{"formula": "Pt10NiPd", "sg": "C2/m, monoclinic", "xc": "DFT-PBEsol", "density of electronic states g(E) within roughly 0.4 eV on either side of the Fermi level [states/eV per atom]": 1.155, "spin polarisation near the Fermi level [%]": -1.57, "highest spin moment of any atom [Bohr magnetons]": 0.200}
{"formula": "PtSeO4", "sg": "Cmcm, orthorhombic", "case": "pressurized to 7.5 GPa", "xc": "GW (G0W0@HSE06)", "computed lowest direct band-gap energy E_dir [eV]": 2.223}
{"formula": "Cs2SiAsP", "sg": "Ima2, orthorhombic", "xc": "LAK", "electron effective mass [m0]": 0.54}
{"formula": "W3S4Se2", "sg": "P3m1, trigonal", "xc": "HSE06+D3(BJ)", "computed lowest direct band-gap energy E_dir [eV]": 1.450}
{"formula": "VSTe", "sg": "P2/m, monoclinic", "xc": "rVV10", "formation energy per atom [eV/atom]": -0.6}
{"formula": "RuI3 (ruthenium(III) iodide)", "sg": "P-31m, trigonal", "xc": "rVV10", "volume per atom [Å³ per atom]": 33}
{"formula": "FeCoGa", "sg": "P3m1", "case": "on the lattice of FeCoAl", "xc": "DFT-PBEsol", "density of electronic states g(E) within roughly 0.2 eV on either side of the Fermi level [states/eV per atom]": 0.621, "spin polarisation near the Fermi level [%]": -16.52, "highest spin moment of any atom [Bohr magnetons]": 2.547, "magneto-crystalline anisotropy energy per atom (positive values indicate an easy axis) [meV atom⁻¹]": 0.007, "K_u [MJ/m³]": 0.106, "M_orb for the most magnetic atomic species [Bohr magnetons]": 0.027}
{"formula": "Sn3Ge2Si", "sg": "P3m1, trigonal", "case": "under biaxial strain of -0.75% in the (0001) plane", "xc": "DFT-r2SCAN", "lattice parameter a [Å]": 4.266, "c [Å]": 21.37, "crystallographic density D_x [g/cm^3]": 5.221, "mean nearest-neighbour distance [Å]": 2.588, "minimum first-shell distance around Ge [Å]": 2.400, "maximum first-shell bond length around germanium [Å]": 2.666}
{"formula": "LiHTe", "sg": "Pmc2_1, orthorhombic", "xc": "WC", "volume per atom [Å³ per atom]": 22}
{"formula": "Ti2Ru2CoCuAl2", "sg": "P-4m2, tetragonal", "case": "P-4m2-type order, 67% pairs of dissimilar atoms", "xc": "RPA@r²SCAN", "ΔE relative to the P-4m2 ordered structure (100% unlike pairs) [meV atom⁻¹]": -31.89}
{"formula": "SrCuO2", "sg": "Cmmm, orthorhombic", "xc": "DFT-PBEsol", "volume per atom [Å³ per atom]": 14}
{"formula": "Hg2Zn3S4Se", "sg": "I-4m2, tetragonal", "xc": "PET-MAD-S 1.6 (machine-learned potential)", "remark": "without LO-TO splitting", "highest optical phonon frequency at Γ [cm^-1]": 299}
{"formula": "UBi2O6", "sg": "P-3m1, trigonal", "case": "+3% biaxial (0001) strain at constant perpendicular cell length", "xc": "mTASK", "directional harmonic mean hole mass ⟨1/m_h*⟩⁻¹ [m0]": 2.514}
{"formula": "LuZn2SbO6", "sg": "R3, rhombohedral", "xc": "WC", "remark": "doubtful: it includes the strain energy of another functional's geometry", "formation energy per atom [eV/atom]": -2.0}
{"formula": "FeCo2Si", "sg": "P4/mmm, tetragonal", "lab value": "FeCo2Si (L2_1 full Heusler, Fm-3m): ordered moment 2.6 μB (for Fe, 300 K, XMCD at L2)", "xc": "DFT-PBEsol", "elastic modulus C12 [GPa]": 90.49, "elastic modulus C13 [GPa]": 207.0, "elastic modulus C33 [GPa]": 292.9, "elastic modulus C44 [GPa]": 151.0, "highest spin moment of any atom [Bohr magnetons]": 2.646, "magneto-crystalline anisotropy energy per atom (positive values indicate an easy axis) [meV atom⁻¹]": -0.035}
{"formula": "Y3Ni2Zn3", "sg": "P-62m, hexagonal", "xc": "DFT-PBEsol", "formation energy per atom [eV/atom]": -0.4}